Simulation summary

When GeH2ClI (space group Pna2_1) is calculated with rVV10, the volume is 23.1 Å^3/atom.
When Zr3O (space group R-3c) (+1% equibiaxial strain in (11-20)) is calculated with vdW-DF2, the volume is 19.3 Å^3/atom. Measurements on unstrained Zr3O (R-3c) find a volume of 17.83 Å³/atom (diffraction).
We ran DFT-PBEsol on Ag6GeSO8 (space group I41/amd) (+1% biaxial strain in the (001) plane) and found that its volume is 13.6 Å^3/atom. Experimentally, unstrained Ag6GeSO8 (I41/amd) has a volume of 14.42 Å³/atom (diffraction).
When Ga2Al4P3As3 (space group Pm) is calculated with MACE-MPA-0+D3(BJ) (machine-learned potential), the volume is 21.4 Å^3/atom.
When Y4SiPTeSe (space group Imma) (C2/m ordering, 50% unlike pairs) is calculated with DFT-PBEsol, the volume is 24.4 Å^3/atom.
When NiZnC4N4 (space group P42/mcm) (at 6 GPa) is calculated with PET-OMat-S (machine-learned potential), the volume is 14.8 Å^3/atom.
We ran rev-vdW-DF2 on Ta2GaCl6 (space group C2/m) (-0.5% equibiaxial strain in (001)) and found that its volume is 22.9 Å^3/atom.
When YB6 (space group Pm-3m) is calculated with DFT-PBEsol, the volume is 9.7 Å^3/atom.